First-principles data

ordered In0.8Ga0.2As0.4Sb0.6 (space group Cm, #8) by SevenNet-0+D3(BJ) (machine-learned potential) -> Hill-averaged shear modulus G_H 13.53 GPa, E_Hill 36.91 GPa, ν (Hill average) 0.364, empirical-model Hv 2.043 GPa, aggregate compressional wave velocity V_P 3.360 km/s, transverse elastic wave velocity in the polycrystal 1.553 km/s
NiRu3 (space group Pmmm, #47) by PET-OMat-S (machine-learned potential) -> Hill-averaged shear modulus G_H 150.9 GPa, E_Hill 381.9 GPa, ν (Hill average) 0.265, aggregate compressional wave velocity V_P 6.418 km/s, transverse elastic wave velocity in the polycrystal 3.630 km/s, Θ_D (elastic) 509.7 K
Zr4O4TeS3 (space group R3, #146) by MACE-MPA-0 (machine-learned potential) -> Hill-averaged shear modulus G_H 40.37 GPa, E_Hill 108.6 GPa, highest zone-center phonon frequency of the computed cell 504.4 cm⁻¹, ΔE_mix vs. P213 ZrOS and P213 ZrOTe 37.86 meV atom⁻¹, ν (Hill average) 0.345, aggregate compressional wave velocity V_P 5.547 km/s
Sn3CuAu2 (space group P-3m1, #164) by PET-MAD-S 1.6 (machine-learned potential) -> Hill-averaged shear modulus G_H 23.36 GPa, E_Hill 63.93 GPa, single-crystal elastic constant C11 107.2 GPa, single-crystal elastic constant C12 73.14 GPa, single-crystal elastic constant C13 55.56 GPa, single-crystal elastic constant C33 148.2 GPa
VTiO4 (space group Cmcm, #63) by SevenNet-0 (machine-learned potential) -> Hill-averaged shear modulus G_H 28.83 GPa, E_Hill 77.11 GPa, highest zone-center phonon frequency of the computed cell 776.1 cm⁻¹, ν (Hill average) 0.337, aggregate compressional wave velocity V_P 5.711 km/s, transverse elastic wave velocity in the polycrystal 2.831 km/s
ordered CsSn0.5Ge0.5Br2Cl (space group Pmmm, #47) by PET-OMat-S (machine-learned potential) -> Hill-averaged shear modulus G_H 9.96 GPa, E_Hill 25.88 GPa, highest zone-center phonon frequency of the computed cell 140.3 cm⁻¹
SnGe (space group F-43m) by PET-MAD-S 1.6 (machine-learned potential) -> Hill-averaged shear modulus G_H 19.70 GPa, E_Hill 52.17 GPa, single-crystal elastic constant C11 66.90 GPa, single-crystal elastic constant C12 40.63 GPa, single-crystal elastic constant C44 25.86 GPa
Mo3CrC2N2 (space group P-6m2, #187) by SevenNet-l3i5 (machine-learned potential) -> Hill-averaged shear modulus G_H 98.20 GPa, E_Hill 269.8 GPa, single-crystal elastic constant C11 505.4 GPa, single-crystal elastic constant C12 279.7 GPa, single-crystal elastic constant C13 232.9 GPa, single-crystal elastic constant C33 733.0 GPa
ordered CuHg0.5Zn0.5 (space group Pmmm, #47) by PET-MAD-S 1.6 (machine-learned potential) -> Hill-averaged shear modulus G_H 29.75 GPa, E_Hill 81.58 GPa, ν (Hill average) 0.371, aggregate compressional wave velocity V_P 3.564 km/s, transverse elastic wave velocity in the polycrystal 1.614 km/s, Θ_D (elastic) 223.3 K
ordered W0.5Mo0.5TeO6 (space group P4/mmm, #123) by MACE-MPA-0 (machine-learned potential) -> Hill-averaged shear modulus G_H 110.7 GPa, E_Hill 273.5 GPa, single-crystal elastic constant C11 478.4 GPa, single-crystal elastic constant C12 33.20 GPa, single-crystal elastic constant C13 16.90 GPa, single-crystal elastic constant C33 463.2 GPa
ordered BiSbSe1.5Te1.5 (space group C2/m, #12) by MACE-MPA-0+D3(BJ) (machine-learned potential) -> Hill-averaged shear modulus G_H 16.19 GPa, E_Hill 41.65 GPa, ν (Hill average) 0.287
rock-salt CaS (space group Fm-3m, #225) by PET-MAD-S 1.6+D3(BJ) (machine-learned potential) -> Hill-averaged shear modulus G_H 42.71 GPa, E_Hill 104.3 GPa, single-crystal elastic constant C11 142.3 GPa, single-crystal elastic constant C12 22.52 GPa, single-crystal elastic constant C44 33.96 GPa, ν (Hill average) 0.222
diamond cubic Sn by GFN1-xTB (tight binding) -> Hill-averaged shear modulus G_H 17.58 GPa, E_Hill 47.97 GPa, single-crystal elastic constant C11 74.61 GPa, single-crystal elastic constant C12 50.91 GPa, single-crystal elastic constant C44 22.91 GPa [experiment: C11 = 69 GPa (cubic, single crystal), C12 = 29.3 GPa (inelastic neutron scattering), C44 = 36.2 GPa (gray tin, 300 K); Sn (tetragonal (white tin), I41/amd): Young's modulus = 53 GPa; Sn (tetragonal, I41/amd): shear modulus = 18 GPa (298 K)]
Al2CoRh (space group P4/mmm, #123) by PET-OMat-S (machine-learned potential) -> Hill-averaged shear modulus G_H 97.57 GPa, E_Hill 248.0 GPa, single-crystal elastic constant C11 270.8 GPa, single-crystal elastic constant C12 140.1 GPa, single-crystal elastic constant C13 126.9 GPa, single-crystal elastic constant C33 293.8 GPa
ordered Hf0.5Ti1.5N (space group Amm2, #38) by PET-OMAD-S (machine-learned potential) -> Hill-averaged shear modulus G_H 122.6 GPa, E_Hill 303.7 GPa
ordered Al0.25In0.75As0.25Sb0.75 (space group R3m, #160) by PET-OMAD-S+D3(BJ) (machine-learned potential) -> Hill-averaged shear modulus G_H 21.77 GPa, E_Hill 57.29 GPa, highest zone-center phonon frequency of the computed cell 319.0 cm⁻¹, ΔE_mix vs. P-43m Al4AsSb3 and P-43m In4AsSb3 4.283 meV atom⁻¹
CsKPO3F (space group Pnma) by SevenNet-0 (machine-learned potential) -> Hill-averaged shear modulus G_H 9.03 GPa, E_Hill 23.70 GPa, highest zone-center phonon frequency of the computed cell 1110 cm⁻¹, ΔE_mix vs. Pnma K2PO3F and Pnma Cs2PO3F 10.65 meV atom⁻¹, ν (Hill average) 0.312, aggregate compressional wave velocity V_P 3.169 km/s
PdCo3 (space group Imm2, #44) by SevenNet-l3i5 (machine-learned potential) -> Hill-averaged shear modulus G_H 58.87 GPa, E_Hill 159.0 GPa, ν (Hill average) 0.350, aggregate compressional wave velocity V_P 5.169 km/s, transverse elastic wave velocity in the polycrystal 2.482 km/s, Θ_D (elastic) 359.9 K
IrCoSi2 (space group P21) by MACE-MPA-0 (machine-learned potential) -> Hill-averaged shear modulus G_H 109.0 GPa, E_Hill 287.9 GPa, ν (Hill average) 0.321, aggregate compressional wave velocity V_P 6.263 km/s, transverse elastic wave velocity in the polycrystal 3.217 km/s, Θ_D (elastic) 467.1 K
ordered Cs2Sn0.5Ge0.5I6 (space group R-3m, #166) by PET-OMAD-S (machine-learned potential) -> Hill-averaged shear modulus G_H 5.12 GPa, E_Hill 13.43 GPa, single-crystal elastic constant C11 19.22 GPa, single-crystal elastic constant C12 7.86 GPa, single-crystal elastic constant C13 7.57 GPa, single-crystal elastic constant C33 22.96 GPa
ordered Mg1.5Zn0.5Si0.5Ge0.5O4 (space group P3m1, #156) by rigid-ion Morse (force field) -> Hill-averaged shear modulus G_H 30.10 GPa, E_Hill 82.53 GPa, highest zone-center phonon frequency of the computed cell 885.7 cm⁻¹, ΔE_mix vs. P-3m1 Mg3ZnSi2O8 and P-3m1 Mg3ZnGe2O8 0.173 meV atom⁻¹, ν (Hill average) 0.371, aggregate compressional wave velocity V_P 6.093 km/s
ordered Si0.5Sn0.375Ge0.125 (space group Pm, #6) by PBEsol -> Hill-averaged shear modulus G_H 37.31 GPa, E_Hill 92.57 GPa, highest zone-center phonon frequency of the computed cell 444.6 cm⁻¹, ΔE_mix vs. Pm SiGe and Pm SiSn -5.341 meV atom⁻¹
Ta2As3P (space group C2/m) by MACE-MPA-0 (machine-learned potential) -> Hill-averaged shear modulus G_H 77.39 GPa, E_Hill 197.2 GPa, highest zone-center phonon frequency of the computed cell 278.7 cm⁻¹
NiPdSi (space group P3m1, #156) by SevenNet-0 (machine-learned potential) -> Hill-averaged shear modulus G_H 18.76 GPa, E_Hill 53.79 GPa, single-crystal elastic constant C11 216.2 GPa, single-crystal elastic constant C12 192.4 GPa, single-crystal elastic constant C13 125.0 GPa, single-crystal elastic constant C33 112.1 GPa